Simulation summary

| formula | space group | theory | cell volume per atom [A^3/atom] | observed |
|---|---|---|---|---|
| rhombohedral Li2ZnTeSe | R3m, #160 | r²SCAN | 23 | - |
| KGaHF3 | P4bm | r2SCAN+rVV10 | 14 | - |
| cubic Ca3CCl | Pm-3m, #221 | r²SCAN | 26 | - |
| monoclinic Ca2WO5 | P2_1/c, #14 | HSE06 | 12 | - |
| (H3O)H2OF | C2/m | r2SCAN+rVV10 | 7 | - |
| CaSiN2 | P41212 | r²SCAN | 12 | CaSiN2 (Pbca): volume 12.11 Å³/atom (150 K, diffraction) |
| monoclinic Pb(N3)Cl | P2_1/m, #11 | r2SCAN+rVV10 | 17 | - |
| SrMg2F6 | P-31m | r²SCAN | 14 | - |
| hexagonal Na2CS3 | P-62m, #189 | r²SCAN | 21 | - |
| trigonal Ba2CuSe | P3m1, #156 | r²SCAN | 37 | - |
| rhombohedral Ca2BeSiS | R-3m, #166 | r²SCAN | 21 | - |
| tetragonal PdPt4InSi | P4/mmm, #123 | r²SCAN | 16 | - |